Simulation summary

## Pb₄SnTe₅ (R-3m)
MACE-MPA-0 (machine-learned potential) results
average volume per atom: 34.9 Å3/atom

## Li2TlP (Fm-3m)
PBEsol results
average volume per atom: 17.2 Å3/atom

## PtTa₃ (Pm-3n)
PET-MAD-S 1.6 (machine-learned potential) results
average volume per atom: 17.1 Å3/atom

## AgLi2LaP2 (P-3m1), +3% uniaxial strain along [0001]
PET-MAD-S 1.6 (machine-learned potential) results
average volume per atom: 18.4 Å3/atom

## MgSnS2 (R-3m), at 2 GPa
HSE06 results
average volume per atom: 20.5 Å3/atom

## ordered Rb₀.₆Li₀.₄I (Immm)
PET-OMat-S (machine-learned potential) results
average volume per atom: 40.1 Å3/atom

## omega-Mo
HSE06 results
average volume per atom: 15.7 Å3/atom
experimental value: Mo (Im-3m): volume = 15.57 Å³/atom (diffraction)

## V2RuNiSn2 (I-42d)
PBEsol results
average volume per atom: 17.0 Å3/atom

## Cd6S3SeTe2 (P3m1)
r2SCAN+rVV10 results
average volume per atom: 28.6 Å3/atom

## PdNb2S4Se2 (C2/m), -1% uniaxial strain along [010]
rVV10 results
average volume per atom: 20.8 Å3/atom

## CdCoS₂ (P-4m2)
r2SCAN+rVV10 results
remark: not the ground state
average volume per atom: 20.1 Å3/atom

## ordered Hg₀.₇₅Zn₀.₂₅Se (R3m)
r2SCAN+D3(BJ)-ATM results
average volume per atom: 27.4 Å3/atom

## AlB2-type CaSi₂, at 10 GPa
mBEEF results
average volume per atom: 18.1 Å3/atom
experimental value: CaSi2 (P-3m1) at ambient pressure: volume = 22.25 Å³/atom (diffraction)

## ordered AlAs₀.₂₅Sb₀.₇₅ (P3m1)
PET-OMat-S (machine-learned potential) results
average volume per atom: 28.5 Å3/atom

## β-Mg₂O₇P₂ (C2/m)
HSE06 results
average volume per atom: 10.6 Å3/atom
experimental value: volume = 10.69 Å³/atom (diffraction)

## Cu2CdGeSeSTe2 (Cm)
HSE06 results
average volume per atom: 25.2 Å3/atom

## NaAsF6 (R-3)
r2SCAN results
average volume per atom: 13.1 Å3/atom

## InNbO4 (C2/m)
r2SCAN results
average volume per atom: 14.3 Å3/atom
experimental value: InNbO4 (P2/c): volume = 11.96 Å³/atom (diffraction)

## Ag₂CaTe₂ (P-3m1)
PBEsol+D3(BJ) results
average volume per atom: 25.4 Å3/atom

## CaO₆PbSe (P312)
HISS+SOC results
average volume per atom: 12.9 Å3/atom

## NbAu2 (P6/mmm), at 4 GPa
LDA results
average volume per atom: 16.2 Å3/atom
experimental value: NbAu2 (P6/mmm) at ambient pressure: volume = 16.69 Å³/atom (diffraction)

## ordered AlAs₀.₅Sb₀.₅ (R3m), -1% uniaxial strain along [11-20]
PBEsol results
average volume per atom: 25.9 Å3/atom

## AlTe (Fm-3m), +1.5% uniaxial strain along [001]
SCAN results
average volume per atom: 24.8 Å3/atom

## ZrTiMoLi (F-43m)
LDA results
average volume per atom: 16.0 Å3/atom

## Co₂InZn (P4/mmm)
PBEsol results
average volume per atom: 13.0 Å3/atom

## vacancy-ordered double perovskite Cl₆PtRb₂
TPSS results
average volume per atom: 30.5 Å3/atom
experimental value: volume = 26.82 Å³/atom (diffraction)

## gamma-N₃Nb₄ (I4/mmm)
AM05 results
average volume per atom: 11.6 Å3/atom

## Y2ScInN4 (P4/mmm), -1.5% biaxial strain in the (001) plane
optB86b-vdW results
average volume per atom: 13.1 Å3/atom

## S₄Te₂Ti₃ (P3m1)
HSE06+D3(BJ) results
average volume per atom: 20.1 Å3/atom

## Mg2YN (R-3m)
PET-OMat-S (machine-learned potential) results
average volume per atom: 19.4 Å3/atom

## NiTi (P21/m)
r2SCAN results
average volume per atom: 13.5 Å3/atom
experimental value: volume = 13.73 Å³/atom (diffraction)

## BeS₂Se₂Zn₃ (Cmm2), -0.5% biaxial strain in the (001) plane
PBEsol results
average volume per atom: 19.2 Å3/atom